Computed values

Q: What does r2SCAN give for Ba5(BO3)3Cl in C2221?
A: The ΔHf is -3.05 eV per atom.

Q: What does r2SCAN+rVV10 give for CuInGe2P4 in I-4?
A: The calculated density is 4.55 g/cm3, the energy above the lowest-energy combination of other phases is 1 meV atom⁻¹ and the E_coh is 3.83 eV per atom.

As measured, Na3BiO4 (P2/c) has a band gap of 2.61 eV (monoclinic, powder).
Task: estimate the HSE06 result for Na3BiO4 in P2/c.
Answer: calculated min. direct gap 2.72 eV

Task: estimate the r2SCAN+rVV10 result for ZnPdGa2Te5 in P3m1.
Answer: ΔHf -0.34 eV per atom